Within MACE-MPA-0 (machine-learned potential), MgGeSbAs [P1] is found to have a shear modulus (Hill average) of 9.24 GPa, a Young's modulus (Hill average) of 25.71 GPa, a highest zone-centre vibration of the computed cell of 325.1 cm⁻¹, an energy relative to the I212121 order of 23.00 meV/atom, a Poisson's ratio (Hill average) of 0.391 and a longitudinal speed of sound in a polycrystal of 3.494 km/s.
Within optB88-vdW, GaCl2 (gallium dichloride) [Cm] is found to have a volume of 29.0 Å³ per atom. Experiment gives GaCl2 (Pnna) a volume of 27.92 Å³/atom (diffraction).
Co7Pb [I4/mmm] was studied in MACE-MPA-0 (machine-learned potential), where its bulk modulus equals 172 GPa.
C16H11ClO [P1] (under uniaxial strain of +0.75% in the [010] direction) was studied in r2SCAN+rVV10 (remark: doubtful), where its mean electron effective mass equals 5.46 electron masses.
In5BAlN7 [R3m] was studied in PBEsol (remark: doubtful), where its mean electron effective mass equals 0.31 electron masses.
Hg4STe3 [P-43m] (+1.5% biaxial strain in the (001) plane, other dimensions held) was studied in r2SCAN, where its energy relative to the unstrained cell equals 3.953 meV/atom and its mean in-plane stress, positive in tension equals 1.270 GPa.
Within r2SCAN+rVV10, InGaAl5P7 [R3m] is found to have a mean electron effective mass of 0.33 electron masses.
Within LAK, Mo2STe3 [P3m1] (ordered P3m1 structure with 18% unlike-atom pairs) (remark: doubtful: it includes the strain energy of another functional's geometry) is found to have an energy relative to the P3m1 order with 22% unlike pairs of -0.660 meV/atom.
Tl2BiSbO8 [Immm] was studied in MACE-MPA-0 (machine-learned potential) (remark: without LO-TO splitting), where its highest zone-center phonon frequency equals 613 cm⁻¹.
Fe4PtCo3 [C2/m] was studied in r2SCAN (remark: doubtful: it includes the strain energy of another functional's geometry), where its formation energy equals -0.05 eV per atom.
Ca4Mg4Si3Ge [I4mm] ((001) biaxial strain, ε = +1.5%) was studied in PBEsol, where its volume equals 23.4 Å³ per atom.
Within PBEsol, InCuFe2S4 [I-42m] is found to have a lattice constant a of 5.324 Å, a lattice constant c of 10.58 Å, a density of 4.632 g/cm³, a mean distance to the nearest neighbour of 2.270 Å, a shortest distance from Cu to its first shell of neighbours of 2.264 Å and a longest distance from Cu to its first shell of neighbours of 2.264 Å.
K2Li2HfSe4 [C2/m] was studied in PBEsol, where its bulk modulus equals 34 GPa.
SnGeSi2O8 [Pm] was studied in PBEsol, where its volume equals 9.3 Å³ per atom.
C7H5As [Pc] was studied in PET-OMAD-S+D3(BJ) (machine-learned potential), where its bulk modulus equals 9 GPa.
LaAlBi2 [P6/mmm] was studied in PBEsol, where its calculated band gap equals 0.00 eV.
InAsS4 [I-4] was studied in r2SCAN, where its calculated smallest direct gap equals 2.681 eV.
C28H20N2O2S2 [P21/c] (at 1 GPa) was studied in r2SCAN+rVV10, where its calculated smallest direct gap equals 1.403 eV.
Within r2SCAN+rVV10, TiAlMo5 [Fmm2] is found to have a density of states within about 0.2 eV of the Fermi level of 0.667 states/eV per atom.
C9H9ClO3 [P21] was studied in r2SCAN+D3(BJ) (remark: doubtful), where its mean electron effective mass equals 6.63 electron masses.
Within mBEEF, CuInSe2 (copper indium diselenide) [R-3m] (+3% (0001) biaxial strain, out-of-plane dimension fixed) is found to have a density of states within about 0.2 eV of the Fermi level of 0.485 states/eV per atom and a mean Fermi velocity of 4.001 10⁵ m/s.
Within PBEsol, Cu2Si2PBi3 [C2] is found to have a formation energy of 0.22 eV per atom.
Within r2SCAN, Hf3Zr3N2 [R32] is found to have a density of states within about 0.2 eV of the Fermi level of 0.703 states/eV per atom.
Within r2SCAN, W2Co3Ag3 [Amm2] is found to have a formation energy of 0.71 eV per atom.
Within r2SCAN, Sr3Al2Cd4 [C2/m] (constrained to the Sr3Al2Sn4 lattice) is found to have a density of states within about 0.2 eV of the Fermi level of 0.482 states/eV per atom.
Ni7Cu2 [P-62m] was studied in WC, where its net magnetic moment equals 0.39 μB per atom.
Within PET-MAD-S 1.6 (machine-learned potential), RbAu2PSe4 [I222] ((001) biaxial strain, ε = +0.75%) is found to have an energy relative to the unstrained cell of 0.506 meV/atom and a mean in-plane stress, positive in tension of 0.369 GPa.
Within PBEsol, Nb11W [Immm] (under 10 GPa) is found to have a volume of 16.5 Å³ per atom.
Within MS0, Al4TaC5 [I4/m] is found to have a density of states within about 0.2 eV of the Fermi level of 0.466 states/eV per atom.
CeIrCoSi2 [F222] was studied in N12 (remark: doubtful: it includes the strain energy of another functional's geometry), where its formation energy equals -1.08 eV per atom.
In2Ga3P5 [Imm2] (-0.8% biaxial strain in the (100) plane) was studied in HSE06, where its volume equals 22.1 Å³ per atom.
Ag2Tl [Cmcm] was studied in LDA (VWN), where its calculated band gap equals 0.00 eV.